Pt4AlGe3 [Pm] by DFT-PBEsol -> volume 15.9 Å³ per atom
Sn4TiS4Se6 [P3m1] by HSE06+D3(BJ) -> volume 22.7 Å³ per atom
BaSrLaTaO6 [Cm] by DFT-PBEsol -> volume 15.4 Å³ per atom
BaAg2SnS2Se2 [C2], -1% biaxial strain parallel to (001) by DFT-PBEsol -> volume 25.4 Å³ per atom
hawleyite (cadmium monosulfide) by PBEsol+D3(BJ) -> volume 23.9 Å³ per atom [observed: volume = 24.81 Å³/atom (diffraction)]
calcium dioxide [Pna21], -3% biaxial strain parallel to (001) by r²SCAN+D3(BJ)-ATM -> volume 11.9 Å³ per atom
NbRh2 [Cmmm] by DFT-HSE06 -> volume 14.7 Å³ per atom
BeAlSiPN2 [Cc] by DFT-PBEsol -> volume 11.3 Å³ per atom
SnGeSeTe [P4mm], at 3 GPa by DFT-PBEsol -> volume 25.5 Å³ per atom
NaInP2Se3S3 [P1] by HSE06+D3 -> volume 24.4 Å³ per atom
KGaSe2 [I-42d] by DFT-PBEsol -> volume 28.3 Å³ per atom
SrCaAl [P4/nmm] by DFT-HSE06 -> volume 36.3 Å³ per atom
Y2IrRh [Fm-3m] by PET-OMat-S (machine-learned potential) -> volume 20.2 Å³ per atom
Ge3Si6C [Cm] by DFT-PBEsol -> volume 18.7 Å³ per atom
MgCdSc8Zr2 [I4/mmm], +1.6% biaxial strain in the (110) plane by PET-OMat-S (machine-learned potential) -> volume 24.1 Å³ per atom
TiCoPtGa [I-4m2], at 8 GPa by DFT-PBEsol -> volume 12.9 Å³ per atom
Na2PbSb2 [Ibam] by PET-OMat-S (machine-learned potential) -> volume 34.2 Å³ per atom
HfInS [P4/nmm] by rev-vdW-DF2 -> volume 20.0 Å³ per atom
NbPd [Pmma] by rev-vdW-DF2 -> volume 16.3 Å³ per atom
lithium aluminum diselenide [P-4m2] by rev-vdW-DF2 -> volume 22.7 Å³ per atom
KZrNO5 [C2/c] by DFT-r2SCAN -> volume 12.4 Å³ per atom
Sn2SiGe5 [Cm], +3% biaxial strain in the (001) plane by vdW-DF2 -> volume 30.1 Å³ per atom
Cu2HgSnS4 [I-42m] by B1WC -> volume 20.8 Å³ per atom
CdGa4As4Se [R3m] by DFT-PBEsol -> volume 23.6 Å³ per atom